Simulation summary

Calculations on monoclinic ScGaO₃ in C2/m, #12 with HSE06 yield an electron complexity factor (HSE06) of 1, a smallest principal electron effective mass (HSE06) of 0.39 m_0, an effective mass m* of electrons along the axis of largest mass from the HSE06 hybrid functional of 0.55 m_0, a minimum vertical separation between the two lowest conduction bands near the CBM (HSE06) of 0.67 eV, an assured n-type complexity factor calculated with the HSE06 hybrid functional of 1 and an assured electron DOS mass m_de calculated with the HSE06 hybrid functional of 0.45 m_0.

Calculations on tetragonal Rb₄Mg₃F₁₀ in I4/mmm, #139 with r2SCAN yield a mean atomic volume of 15 Å³/atom.

Calculations on the (010) orthorhombic Y₃Ni surface in Pnma, #62 with r2SCAN yield a H₂O adsorption energy ΔE_ads in the molecular state from r2SCAN of -1.00 eV.

Calculations on Y4Se7 in P-42m with optB86b-vdW yield a ΔE_f of -1.8 eV/atom.

With RPBE, we obtain for CuAsSe in Pnma (compare: mixture) a V_RPBE of 23.05 Å³/atom and an E_form (GGA-RPBE) of -0.088 eV/atom. In experiments on CuAsSe (Pbcn), the volume is 21.29 Å³/atom (diffraction).

Calculations on orthorhombic Ti₃NbIn₂ in Cmmm, #65 with r2SCAN yield a mean atomic volume of 18 Å³/atom.

With r2SCAN, we obtain for cubic magnesium sulfide (MgS) in F-43m, #216 an electron density-of-states effective mass of 0.28 m_0, a hole DOS mass of 6.20 m_0, a minimum interband spacing to the next-higher band over near-edge electron states of 4.28 eV, a smallest principal value of the conduction-band effective mass tensor of 0.28 m_0, an electron effective mass in the heaviest direction of 0.28 m_0 and an abs(E_c↑ − E_c↓) of 0.00 eV.

Calculations on interstitial Cu in Lu2ZrO5 in Cmcm with r2SCAN yield a single-atom copper binding energy in the host of -3.13 eV, a lattice volume expansion due to a single copper interstitial of 4.4 Å³ and a change in the cell's net magnetic moment due to a single copper interstitial of 1 μ_B.

Calculations on orthorhombic Pr₅Ge₂Te₂ in Cmce, #64 with r²SCAN+rVV10 yield a mean atomic volume of 29 Å³/atom.

Calculations on the (100) cubic BaPd₄Bi₁₂ surface in Im-3, #204 with BEEF-vdW, on RPBE's structures yield a ΔE_ads of H* (DFT, BEEF-vdW) of 0.42 eV, a BEEF-vdW adsorption energy of CO of -0.42 eV and a BEEF-vdW adsorption energy of H relative to that of CO of 0.84 eV.

With r2SCAN, we obtain for the (0001) hexagonal DyHg₃ surface in P6₃/mmc, #194 a surface energy per unit area of 0.7 J m-2.

With PBE0, we obtain for MgZn7Hf8F48 in R-3 a ΔE_f of -3.5 eV/atom.

With a fit to the RPA's screening (on r²SCAN's bands), we obtain for monoclinic NaGaP in C2/m, #12 an inverse screening length μ of 1.13 Å⁻¹.

With r2SCAN, we obtain for orthorhombic Mg₄(CN₂)N₂ in Pnma, #62 (remark: no self-trapped carrier was found) an E_ST(h⁺) of 0.00 eV.

With HSE06, we obtain for tetragonal Na₂MgGeO₄ in I-4, #82 a calculated minimum direct band gap of 5.34 eV, a calculated E_g (with SOC) of 5.22 eV, a mass density of 3.23 g/cc and an energy relative to the most stable decomposition products of 17 meV atom⁻¹.

Calculations on the (110) orthorhombic Ca₂PtO₄ surface in Pbam, #55 with r2SCAN (remark: may be polar) yield a surface energy per unit area of 1.6 J m-2.

With r2SCAN, we obtain for hexagonal Zr₅Sn₃ in P6₃/mcm, #193 a lowest antisite pair formation energy of 3.71 eV.

With r2SCAN, we obtain for X1-Tb₂SiO₅ a mass density of 7.02 g/cc and an energy relative to the most stable decomposition products of -37 meV atom⁻¹.

Calculations on the neutral V_Ga defect in defect chalcopyrite zinc gallium selenide with r2SCAN yield a ΔM_tot per vacancy of 1 μ_B.

Calculations on β-bismuth tantalate with HSE06 yield a calculated bandgap energy of 4.2 eV. When it is measured, the band gap is 3.06 eV (powder, UV-vis diffuse reflectance).

With PBE0, we obtain for itsiite (Ba₂CaSi₄B₂O₁₄) a ΔE_f of -3.0 eV/atom.

With r2SCAN, we obtain for the (103) orthorhombic LaCu₅Sn surface in Pnma, #62 a vacuum work function of 3.6 eV.

Calculations on orthorhombic CsMg₂P₃O₁₀ in Pbcn, #60 with a hybrid's calculation of manganese's light (HSE06 ΔSCF on r²SCAN+U's structure, scaled to measurement) yield a Mn²⁺ emission energy of 1.837 eV.

Calculations on Ba6Rh in Pnma with r2SCAN yield a magnetic moment of 0.0 μB per atom.